1. TiTaRu$_2$ [P4/mmm, #123], biaxially strained by -1% in the (001) plane: PBEsol average volume per atom 14.6 Å^3/atom
2. Sr$_2$SbVO$_6$ [P4/mmm, #123]: PET-OMat-S (machine-learned potential) average volume per atom 13.2 Å^3/atom
3. CaB6 [Pm-3m], +2.4% biaxial strain in the (110) plane: PBE average volume per atom 10.5 Å^3/atom; vs measured: unstrained CaB6 (Pm-3m): volume 10.21 Å³/atom (diffraction)
4. Co$_3$NiCu$_3$Zn [P-6m2, #187]: PET-OMat-S (machine-learned potential) average volume per atom 11.5 Å^3/atom
5. open-framework Si (Si24): PET-MAD-S 1.6 (machine-learned potential) average volume per atom 21.8 Å^3/atom; vs measured: Si (Fd-3m): volume 20.02 Å³/atom (298 K, diffraction)
6. Al4GeO8 [C2/m]: PBEsol average volume per atom 10.0 Å^3/atom
7. Ba2BiTaO6 [C2/m]: CHGNet 0.3.0 (machine-learned potential) average volume per atom 16.3 Å^3/atom
8. VWN$_2$ [Amm2, #38]: PBEsol average volume per atom 9.3 Å^3/atom
9. Ga$_2$NP [P3m1, #156]: PBEsol average volume per atom 15.5 Å^3/atom
10. anhydrite (CaSO$_4$), under uniaxial strain of -0.8% in the [100] direction: r²SCAN average volume per atom 12.6 Å^3/atom; vs measured: unstrained CaSO4 (Cmcm): volume 12.76 Å³/atom (diffraction)
11. HfSiO$_4$ [R-3m, #166], biaxially strained by -0.75% in the (0001) plane: PBE average volume per atom 23.2 Å^3/atom; vs measured: unstrained HfSiO4 (I41/amd): volume 10.73 Å³/atom (diffraction)
12. ZnSc$_2$TiO$_6$ [R3, #146]: LDA average volume per atom 10.6 Å^3/atom
13. tetragonal GeInGaSe4 [I-4m2]: PET-OMat-S (machine-learned potential) average volume per atom 24.2 Å^3/atom
14. ilmenite-type MgGeO$_3$: PET-OMAD-S (machine-learned potential) average volume per atom 9.8 Å^3/atom; vs measured: volume 9.67 Å³/atom (diffraction)
15. W$_3$MoS$_2$Se$_6$ [P3m1, #156]: rev-vdW-DF2 average volume per atom 20.3 Å^3/atom
16. Ti$_2$Ni$_2$Cu$_2$Al$_9$ [P3m1, #156]: PET-OMat-S (machine-learned potential) average volume per atom 15.7 Å^3/atom
17. Ba$_3$HfSn$_2$O$_9$ [P4/mmm, #123]: PBE average volume per atom 14.7 Å^3/atom
18. Ru2AsS [Pmm2]: LDA average volume per atom 14.6 Å^3/atom
19. rutile GeO2 [P42/mnm], +0.8% uniaxial strain along [100]: PBEsol average volume per atom 9.5 Å^3/atom; vs measured: unstrained GeO2 (P42/mnm): volume 9.22 Å³/atom (diffraction)
20. Li$_4$CoCuIn$_2$ [R3m, #160], biaxially strained by +1.5% in the (11-20) plane: MACE-MPA-0 (machine-learned potential) average volume per atom 15.9 Å^3/atom
21. SrPd$_2$Ge$_2$ [I4/mmm, #139]: LDA average volume per atom 19.1 Å^3/atom
22. B-Nb2O5 [C2/c]: BLYP average volume per atom 12.9 Å^3/atom; vs measured: volume 11.91 Å³/atom (diffraction)
23. InGaNSb [Pmc2$_1$, #26], under uniaxial strain of -1% in the [001] direction: PET-OMAD-S (machine-learned potential) average volume per atom 20.8 Å^3/atom
24. SnO$_2$ [C222$_1$, #20]: r²SCAN average volume per atom 22.7 Å^3/atom; vs measured: SnO2 (P42/mnm): volume 11.92 Å³/atom (diffraction)